{"formula": "AgInSn2", "sg": "P4/mmm", "xc": "HSE06", "bulk modulus B_0 [GPa]": 49}
{"formula": "L10 CoPt", "case": "uniaxially strained by +1.2% along [110]", "xc": "PBEsol", "density of states within about 0.2 eV of the Fermi energy [states/eV per atom]": 1.114, "average Fermi velocity [10⁵ m/s]": 3.896, "degree of spin polarisation around E_F [%]": -61.94, "largest single-site spin moment (m_max) [μ_B]": 1.873, "E_strain [meV atom⁻¹]": 1.384, "uniaxial stress (tension positive) [GPa]": 2.782, "measured": "CoPt (P4/mmm): ordered moment 1.7 μB (for Co, on a powder)"}
{"formula": "ordered Cd0.4Zn0.6S0.6Te0.4", "sg": "R3m", "xc": "r²SCAN+SOC", "remark": "doubtful: it includes the strain energy of another functional's geometry", "formation enthalpy [eV atom⁻¹]": -0.7}
{"formula": "RbGaBr6", "sg": "P1", "xc": "r2SCAN", "cell volume per atom [A^3/atom]": 39}
{"formula": "CaMgAgY", "sg": "F-43m", "xc": "PET-OMat-S (machine-learned potential)", "polycrystalline longitudinal elastic wave velocity v_l [km/s]": 3.905, "transverse wave speed c_T in a polycrystalline solid [km/s]": 2.083, "elastic-constant Debye temperature T_D [K]": 232.7}
{"formula": "InGa5TlSb7", "sg": "R3m", "xc": "HSE06", "calculated E_gap [eV]": 0.0}
{"formula": "B6SbP5", "sg": "P31m", "xc": "r²SCAN+D3(BJ)", "remark": "doubtful", "ε_s": 10}
{"formula": "CdMg2S2Se", "sg": "R3m", "case": "P = 2 GPa", "xc": "PET-OMat-S+D3(BJ) (machine-learned potential)", "cell volume per atom [A^3/atom]": 24}
{"formula": "TlGaAlP3", "sg": "P3m1", "xc": "vdW-DF-cx", "formation enthalpy [eV atom⁻¹]": -0.2}
{"formula": "InTeS", "sg": "Cmcm", "xc": "PET-OMAD-S (machine-learned potential)", "formation enthalpy [eV atom⁻¹]": -0.4}
{"formula": "MgSnAs2", "sg": "Pna21", "xc": "PBEsol", "calculated lowest direct bandgap [eV]": 0.567}
{"formula": "In5AlP5As", "sg": "P3m1", "xc": "PBEsol", "formation enthalpy [eV atom⁻¹]": -0.2}
{"formula": "Al3N2As", "sg": "P3m1", "case": "in the unit cell of Al3N2P", "xc": "r2SCAN", "average nearest-neighbor distance [Å]": 1.958, "average distance from the As site to its 4 nearest neighbors [Å]": 2.304}
{"formula": "Mn2CoSn3", "sg": "Cmmm", "xc": "HSEsol", "cell volume per atom [A^3/atom]": 20}
{"formula": "LaPdGeN", "sg": "P4/nmm", "xc": "MACE-MPA-0 (machine-learned potential)", "single-crystal elastic constant C44 [GPa]": 54.42, "Poisson's ratio (Voigt–Reuss–Hill average)": 0.298, "polycrystalline longitudinal elastic wave velocity v_l [km/s]": 4.522, "transverse wave speed c_T in a polycrystalline solid [km/s]": 2.424, "elastic-constant Debye temperature T_D [K]": 309.5}
{"formula": "Ca2MgS3", "sg": "Immm", "xc": "r2SCAN", "remark": "doubtful", "electron band mass [m_0]": 0.44}
{"formula": "lithium peroxide", "sg": "Pnma", "xc": "PBEsol", "structural energy difference relative to the C2/m form [meV atom⁻¹]": -7.19}
{"formula": "V2Ni", "sg": "Fmmm", "case": "+2% biaxial strain in the (010) plane", "xc": "PBEsol", "remark": "without LO-TO splitting", "highest optical phonon frequency at Γ [cm-1]": 270}
{"formula": "CaRu2O6", "sg": "P-31m", "xc": "PBEsol", "cell volume per atom [A^3/atom]": 12}
{"formula": "ZrWCoSi2", "sg": "I-4m2", "xc": "HSE06", "calculated E_gap [eV]": 0.0}
{"formula": "Ni2Cu3Al2", "sg": "C2/m", "xc": "r2SCAN", "density of states within about 0.4 eV of the Fermi energy [states/eV per atom]": 0.392, "highest zone-center phonon frequency of the computed cell [cm-1]": 381.7}
{"formula": "SrAgSi", "sg": "I-4m2", "xc": "rev-vdW-DF2", "density of states within about 0.2 eV of the Fermi energy [states/eV per atom]": 0.590}
{"formula": "ordered SrSe0.75Te0.25", "sg": "I4/mmm", "xc": "PET-MAD-S 1.6 (machine-learned potential)", "bulk modulus B_0 [GPa]": 42}
{"formula": "ordered Sn0.25Ge0.625Si0.125", "sg": "P3m1", "case": "uniaxially strained by -1.5% along [0001]", "xc": "PBEsol", "E_strain [meV atom⁻¹]": 2.124, "uniaxial stress (tension positive) [GPa]": -1.766}